DFT results

PET-OMat-S (machine-learned potential) predicts that BAlAs₂ (P3m1) has an arithmetic mean of the Voigt and Reuss shear moduli of 60.93 GPa, a Young's modulus (Voigt–Reuss–Hill average) of 146.4 GPa, an elastic stiffness c11 of 146.3 GPa, an elastic stiffness c12 of 39.15 GPa, an elastic stiffness c13 of 34.93 GPa and an elastic stiffness c33 of 238.4 GPa.
Stillinger-Weber (force field) gives wurtzite ZnTe an arithmetic mean of the Voigt and Reuss shear moduli of 20.11 GPa, a Young's modulus (Voigt–Reuss–Hill average) of 53.34 GPa, an elastic stiffness c11 of 79.44 GPa, an elastic stiffness c12 of 38.51 GPa, an elastic stiffness c13 of 35.96 GPa and an elastic stiffness c33 of 81.79 GPa. When ZnTe (F-43m) is measured, the shear modulus is 23.5 GPa and the Young's modulus is 61.1 GPa.
PET-OMat-S (machine-learned potential) gives body-centered cubic V an arithmetic mean of the Voigt and Reuss shear moduli of 11.83 GPa, a Young's modulus (Voigt–Reuss–Hill average) of 34.67 GPa, an elastic stiffness c11 of 236.1 GPa, an elastic stiffness c12 of 130.8 GPa, an elastic stiffness c44 of 1.16 GPa and a Poisson's ratio (Voigt–Reuss–Hill average) of 0.465. When it is measured, the shear modulus is 48.1 GPa (bcc, polycrystal), the Young's modulus is 127.6 GPa (isotropic), the C11 is 231.32 GPa (cubic, single crystal, 100 K), the C12 is 119.36 GPa (bcc), the C44 is 43.2 GPa (cubic, single crystal, 300 K) and the Poisson's ratio is 0.37 (bcc, polycrystal, powder-sintered, textured).
rev-vdW-DF2 predicts that rocksalt KH has an arithmetic mean of the Voigt and Reuss shear moduli of 11.88 GPa, a Young's modulus (Voigt–Reuss–Hill average) of 28.05 GPa, an elastic stiffness c11 of 33.10 GPa, an elastic stiffness c12 of 5.40 GPa and an elastic stiffness c44 of 10.72 GPa.
PET-OMat-S (machine-learned potential) predicts that ScGa₂N₃ (P6₃mc) has an arithmetic mean of the Voigt and Reuss shear moduli of 70.01 GPa, a Young's modulus (Voigt–Reuss–Hill average) of 181.6 GPa, an elastic stiffness c11 of 263.7 GPa, an elastic stiffness c12 of 99.71 GPa, an elastic stiffness c13 of 85.11 GPa and an elastic stiffness c33 of 273.4 GPa.
SevenNet-l3i5 (machine-learned potential) gives SnTaSr₂O₆ (C2/m) an arithmetic mean of the Voigt and Reuss shear moduli of 51.09 GPa and a Young's modulus (Voigt–Reuss–Hill average) of 133.6 GPa.
PET-MAD-S 1.6 (machine-learned potential) predicts that AlGaIn₄P₆ (Cm) has an arithmetic mean of the Voigt and Reuss shear moduli of 36.24 GPa, a Young's modulus (Voigt–Reuss–Hill average) of 92.52 GPa, a Poisson's ratio (Voigt–Reuss–Hill average) of 0.277, an empirically estimated Vickers hardness of 5.472 GPa, an isotropic aggregate VP of 5.218 km/s and an isotropic aggregate VS of 2.900 km/s.
PET-OMat-S (machine-learned potential) gives MnFeCo3Pd3 (P4mm) an arithmetic mean of the Voigt and Reuss shear moduli of 63.58 GPa, a Young's modulus (Voigt–Reuss–Hill average) of 165.9 GPa, an elastic stiffness c11 of 185.4 GPa, an elastic stiffness c12 of 103.3 GPa, an elastic stiffness c13 of 127.2 GPa and an elastic stiffness c33 of 196.2 GPa.
MACE-MPA-0 (machine-learned potential) gives In₇P₅As₂ (R3m) an arithmetic mean of the Voigt and Reuss shear moduli of 25.94 GPa, a Young's modulus (Voigt–Reuss–Hill average) of 68.57 GPa, an elastic stiffness c11 of 105.3 GPa, an elastic stiffness c12 of 46.80 GPa, an elastic stiffness c13 of 39.79 GPa and an elastic stiffness c33 of 112.9 GPa.
PBE gives Sn₂SSe (R3̄m) an arithmetic mean of the Voigt and Reuss shear moduli of 29.70 GPa, a Young's modulus (Voigt–Reuss–Hill average) of 74.62 GPa, an elastic stiffness c11 of 88.56 GPa, an elastic stiffness c12 of 26.83 GPa, an elastic stiffness c13 of 38.11 GPa and an elastic stiffness c33 of 75.90 GPa.
PBEsol predicts that rocksalt NaH has an arithmetic mean of the Voigt and Reuss shear moduli of 20.30 GPa, a Young's modulus (Voigt–Reuss–Hill average) of 47.49 GPa, an elastic stiffness c11 of 47.29 GPa, an elastic stiffness c12 of 12.32 GPa and an elastic stiffness c44 of 22.42 GPa.
PET-OMat-S (machine-learned potential) gives GaCr₃B₄ (Pmmm) an arithmetic mean of the Voigt and Reuss shear moduli of 110.1 GPa and a Young's modulus (Voigt–Reuss–Hill average) of 282.4 GPa.
PET-OMat-S (machine-learned potential) gives Zn₂Ti (I4/mmm) an arithmetic mean of the Voigt and Reuss shear moduli of 49.22 GPa, a Young's modulus (Voigt–Reuss–Hill average) of 126.2 GPa, an energy relative to the P63/mmc phase of 15.31 meV per atom, a Poisson's ratio (Voigt–Reuss–Hill average) of 0.282, an isotropic aggregate VP of 4.996 km/s and an isotropic aggregate VS of 2.754 km/s.
SevenNet-l3i5 (machine-learned potential) gives Ta₂CdO₆ (P4₂/mnm) an arithmetic mean of the Voigt and Reuss shear moduli of 69.78 GPa, a Young's modulus (Voigt–Reuss–Hill average) of 185.9 GPa, an elastic stiffness c11 of 234.7 GPa, an elastic stiffness c12 of 155.1 GPa, an elastic stiffness c13 of 140.6 GPa and an elastic stiffness c33 of 331.4 GPa.
SevenNet-0 (machine-learned potential) gives V₂Ba₃O₇ (I4/mmm) an arithmetic mean of the Voigt and Reuss shear moduli of 46.46 GPa, a Young's modulus (Voigt–Reuss–Hill average) of 118.9 GPa, an elastic stiffness c11 of 146.6 GPa, an elastic stiffness c12 of 60.79 GPa, an elastic stiffness c13 of 58.80 GPa and an elastic stiffness c33 of 160.7 GPa.
PET-OMat-S (machine-learned potential) predicts that Ga₂InP₂As (P3m1) has an arithmetic mean of the Voigt and Reuss shear moduli of 37.38 GPa, a Young's modulus (Voigt–Reuss–Hill average) of 93.76 GPa, an elastic stiffness c11 of 117.9 GPa, an elastic stiffness c12 of 38.90 GPa, an elastic stiffness c13 of 31.49 GPa and an elastic stiffness c33 of 133.1 GPa.
PBE gives Ga₃In₃As₅Sb (Pm) (remark: doubtful) an arithmetic mean of the Voigt and Reuss shear moduli of 25.86 GPa, a Young's modulus (Voigt–Reuss–Hill average) of 66.30 GPa, a Poisson's ratio (Voigt–Reuss–Hill average) of 0.282, an empirically estimated Vickers hardness of 3.905 GPa, an isotropic aggregate VP of 4.028 km/s and an isotropic aggregate VS of 2.220 km/s.
PET-OMat-S (machine-learned potential) gives Ga₃In₃As₄Sb₂ (P3m1) an arithmetic mean of the Voigt and Reuss shear moduli of 24.61 GPa, a Young's modulus (Voigt–Reuss–Hill average) of 62.79 GPa, an elastic stiffness c11 of 80.66 GPa, an elastic stiffness c12 of 30.02 GPa, an elastic stiffness c13 of 26.17 GPa and an elastic stiffness c33 of 94.36 GPa.
PET-MAD-S 1.6 (machine-learned potential) predicts that Ga3NAs2 (P3m1) has an arithmetic mean of the Voigt and Reuss shear moduli of 41.02 GPa, a Young's modulus (Voigt–Reuss–Hill average) of 106.0 GPa, an elastic stiffness c11 of 131.9 GPa, an elastic stiffness c12 of 66.56 GPa, an elastic stiffness c13 of 45.34 GPa and an elastic stiffness c33 of 188.3 GPa.
PBE gives sodalite-type Al₆Ca₄O₁₂S (I4̄3m) an arithmetic mean of the Voigt and Reuss shear moduli of 30.81 GPa, a Young's modulus (Voigt–Reuss–Hill average) of 82.86 GPa, an elastic stiffness c11 of 119.2 GPa, an elastic stiffness c12 of 73.79 GPa and an elastic stiffness c44 of 37.78 GPa.
PET-OMat-S+D3(BJ) (machine-learned potential) gives K2MgMnF6 (C2/m) an arithmetic mean of the Voigt and Reuss shear moduli of 27.47 GPa, a Young's modulus (Voigt–Reuss–Hill average) of 70.85 GPa, a Poisson's ratio (Voigt–Reuss–Hill average) of 0.289, an isotropic aggregate VP of 5.380 km/s, an isotropic aggregate VS of 2.928 km/s and a Debye temperature ΘD from the average sound velocity of 402.8 K.
MACE-MPA-0 (machine-learned potential) predicts that WHfC (Pnma) has an arithmetic mean of the Voigt and Reuss shear moduli of 74.55 GPa and a Young's modulus (Voigt–Reuss–Hill average) of 201.0 GPa.
PET-MAD-S 1.6 (machine-learned potential) gives TaHfC₂ (P4/mmm) an arithmetic mean of the Voigt and Reuss shear moduli of 158.6 GPa, a Young's modulus (Voigt–Reuss–Hill average) of 390.2 GPa, an elastic stiffness c11 of 442.0 GPa, an elastic stiffness c12 of 205.2 GPa, an elastic stiffness c13 of 75.98 GPa and an elastic stiffness c33 of 570.4 GPa. When TaHfC2 (alloy, Fm-3m) is measured, the Young's modulus is 549 GPa (95.7% dense).
MACE-MPA-0 (machine-learned potential) predicts that AlVB₄ (Pmmm) has an arithmetic mean of the Voigt and Reuss shear moduli of 150.9 GPa and a Young's modulus (Voigt–Reuss–Hill average) of 386.9 GPa.